monoclinic Hg4SiSe6 (space group Cc) | r2SCAN+rVV10 | formation energy from the elements -0.32 eV atom⁻¹
tetragonal LaRu4Ir4Ga8 intermetallic (space group I4/mmm) | a learned potential, Reuss's bound at 300 K, on a structure that the potential relaxed and DFT didn't | Reuss bulk modulus at room temperature from a machine-learning interatomic potential 183.8 GPa
Ac2SnTe4Se3 (space group Ama2), wavelength: 633, thickness: 10 | r2SCAN+rVV10 | lowest principal plasma energy 0.10 eV | second-largest principal plasma energy ħω_p as a fraction of the largest 0.99 | optical reflectance for 633 nm light 44 % | quasi-static Q_LSPR (−ε1/ε2) at 633 nm 0.00 | CIELAB lightness 66 | a* (CIE 1976 L*a*b*) 7
tetragonal lithium platinum phosphide (Li2PtP2) (space group P4/mbm) | DFT (r2SCAN) | theoretical density 6.02 g/cm³ | cohesive energy 3.93 eV atom⁻¹ | DOS at the Fermi level 0.262 per eV per atom
rhombohedral thallium bismuth selenide (space group R-3m) | hybrid DFT (HSE06) | calculated band gap 0.50 eV
ZrRuSb (space group P-62m) | DFT (r2SCAN) | calculated band gap 0.00 eV
monoclinic radium titanium oxide (Ra2TiO4) (space group P2_1/c) | hybrid DFT (HSE06) | cell volume per atom 19.0 A^3/atom
orthorhombic PdP4S5 (space group Pbca) | derived from perturbation theory for the dielectric response (r2SCAN) | average transverse effective charge of palladium -2.75 e | highest principal index of refraction 2.62
Ba3W2O9 (space group R-3c) | r2SCAN, of the electrons alone, at long wavelengths | index of refraction 1.977 | linear birefringence 0.027
orthorhombic potassium copper zirconium selenide (KCuZrSe3) (space group Cmcm) | DFT (r2SCAN) | cell volume per atom 24.3 A^3/atom
L12 TiPd3 (space group Pm-3m) | DFT (r2SCAN) | hyperbolic bandwidth 0.00 eV | chroma C* 10 | CIELAB lightness 86 | a* (CIE 1976 L*a*b*) -1 | b* component in CIE L*a*b* color space 10 | lowest principal plasma energy 2.67 eV
AuPbBi (space group F-43m) | r2SCAN with spin-orbit coupling | average spin splitting at the Fermi level (r2SCAN) 110 meV
orthorhombic zirconium cadmium carbide (Zr3CdC) (space group Cmcm) | r2SCAN+rVV10 | flat-surface solar absorptance 49 % | quasi-static Q_LSPR (−ε1/ε2) at 633 nm 0.07 | optical reflectance for 633 nm light 54 %
trigonal calcium metatantalate (space group P-31m) | hybrid DFT (HSE06) | magnetization M 0.00 μB/atom
KZr3C2O2 (space group R-3m) | DFT (r2SCAN) | electron-phonon resistivity at room temperature along the direction of highest conductivity 13.96 μΩ cm | ratio of the largest to the smallest principal resistivity 180.95 | r2SCAN electron-phonon resistivity at 77 K in the Ziman approximation 1.26 μΩ cm | phonon-limited (1/ρ)(dρ/dT) at room temperature from r2SCAN 0.482 % per K | Drude relaxation time at room temperature (r2SCAN) 16.4 fs | plasma energy ħω_p (r2SCAN) 3.78 eV
hexagonal potassium magnesium phosphide (KMgP) (space group P6_3/mmc) | hybrid DFT (HSE06) | formation energy from the elements -0.59 eV atom⁻¹
Ca3Ta4O12F2 (space group R-3m) | HSE06, of the electrons alone, at long wavelengths | linear birefringence 0.046 | index of refraction 1.961
rhombohedral Li4NBr (space group R-3m) | DFT (r2SCAN) | calculated direct gap Eg^dir 2.36 eV
tetragonal Ba2HfTe2Se2 (space group I4/mmm) | derived from perturbation theory for the dielectric response (r2SCAN) | highest principal index of refraction 2.90 | largest principal Born effective charge of Hf 8.27 e
orthorhombic lead(II) sulfide (space group Pnma) | r2SCAN+rVV10 | cell volume per atom 26.1 A^3/atom; vs experiment: PbS (Fm-3m): volume 25.91 Å³/atom (150 K, diffraction)
triclinic MgVO2(PO4) (space group P1) | DFT (r2SCAN) | theoretical density 3.50 g/cm³ | cohesive energy 5.53 eV atom⁻¹
trigonal GdGeSbO6 (space group P312) | DFT (r2SCAN) (remark: the magnetic order is undecided) | maximum local moment m_max 6.88 Bohr magnetons | net magnetization 0.73 T | magnetic energy difference ΔE = E_other − EFM (lowest-energy other order) 0.0 meV per magnetic atom
monoclinic lithium azide (space group C2/m) | DFT (r2SCAN) | cell volume per atom 11.6 A^3/atom
hexagonal KB3N3F (space group P-6) | DFT (r2SCAN) | theoretical density 2.11 g/cm³ | signed distance to the hull of all other phases (positive above) 66 meV atom⁻¹ | cohesive energy 6.03 eV atom⁻¹
defect chalcopyrite ZnGa2Se4 (space group I-4), gap: HSE06, wavelength: 2000, thickness: 500 | r2SCAN+rVV10 with independent particles and HSE06's gap, at 2000 nm | n(2000 nm) 2.61 | Δn(2000 nm) 0.003
orthorhombic ScPd3Au intermetallic (space group Cmmm) | DFT (r2SCAN) | electron-phonon resistivity at 300 K 8.9 μΩ cm
hexagonal strontium silver phosphide (SrAgP) (space group P6_3/mmc) | strained cells' stresses (r2SCAN) | longitudinal elastic stiffness given to AMSET 115 GPa
rhombohedral BiGeI (space group R-3m) | rev-vdW-DF2 | cell volume per atom 36.1 A^3/atom
YPt2 (space group Fd-3m) | r2SCAN+rVV10 | average 700–1350 nm optical absorption per particle volume for a small spherical nanoparticle in water 5.1 μm² per μm³ | average 400–700 nm optical absorption per particle volume for a small spherical nanoparticle in water 11.1 μm² per μm³
orthorhombic lithium yttrium germanide (LiYGe) (space group Pnma) | DFT (r2SCAN) | formation energy from the elements -0.81 eV atom⁻¹
orthorhombic lanthanum lutetium oxide | DFT (r2SCAN) | optical dielectric constant 4.37 | lowest zone-center optical phonon frequency 76 cm⁻¹ | max. Gamma-point phonon frequency (incl. LO/TO splitting) 633 cm⁻¹ | average polar-mode frequency ⟨ω⟩ 123 cm⁻¹
tetragonal rubidium gold tungsten oxide (Rb7Au3W2O8) (space group P-42m) | r2SCAN+rVV10 | cell volume per atom 28.2 A^3/atom